First-principles data

## Na3As-type sodium antimonide, at p = 2 GPa
DFT (r2SCAN) results
atomic volume: 26.8 Å^3/atom
measured: Na3Sb (P63/mmc) at ambient pressure: volume 29.48 Å³/atom (diffraction)

## vanadyl molybdate (I4mm, tetragonal)
DFT (PBE) results
atomic volume: 16.7 Å^3/atom
measured: VMoO5 (P4/n): volume 13.30 Å³/atom (diffraction)

## Ge$_5$SiN$_8$ (Pm, monoclinic), -1% (100) biaxial strain
PET-OMAD-S (machine-learned potential) results
atomic volume: 11.9 Å^3/atom

## CdZnO$_2$ (P3m1, trigonal)
MACE-MPA-0 (machine-learned potential) results
atomic volume: 14.6 Å^3/atom

## MgSnO2 (P21/m)
rev-vdW-DF2 results
atomic volume: 16.2 Å^3/atom

## HfVO$_4$ (Pc, monoclinic), -2% (001) biaxial strain
PET-OMat-S (machine-learned potential) results
atomic volume: 10.7 Å^3/atom

## SnSi$_4$C$_5$ (I-4m2, tetragonal)
PET-OMat-S (machine-learned potential) results
atomic volume: 11.5 Å^3/atom

## BST50 (Amm2, orthorhombic)
revPBE results
atomic volume: 13.2 Å^3/atom

## Na$_2$TaNbO$_6$ (Pmm2, orthorhombic)
SevenNet-0 (machine-learned potential) results
atomic volume: 12.9 Å^3/atom

## ReSSe (P-3m1, trigonal), +2% (0001) biaxial strain
PBE+D3(BJ) results
atomic volume: 18.3 Å^3/atom

## MgZnO$_2$ (P4/mmm, tetragonal), -1.6% uniaxial deformation along [110]
rigid-ion Morse (force field) results
atomic volume: 9.2 Å^3/atom

## zirconium silicate (R-3m, rhombohedral), at p = 4 GPa
DFT (PBE) results
atomic volume: 22.0 Å^3/atom
measured: ZrSiO4 (I41/amd) at ambient pressure: volume 10.88 Å³/atom (diffraction)

## LuScTa2O8 (Cm), -2% uniaxial strain along [100]
PW91 results
atomic volume: 14.4 Å^3/atom

## Ga$_3$AlSb$_4$ (Pmm2, orthorhombic)
DFT-LDA results
atomic volume: 28.0 Å^3/atom

## SrSc2NbO6 (Pmc21)
DFT (PBEsol) results
atomic volume: 11.8 Å^3/atom

## InGa$_2$N$_3$ (P6$_3$mc, hexagonal), +2% uniaxial deformation along [11-20]
GFN1-xTB (tight binding) results
atomic volume: 14.4 Å^3/atom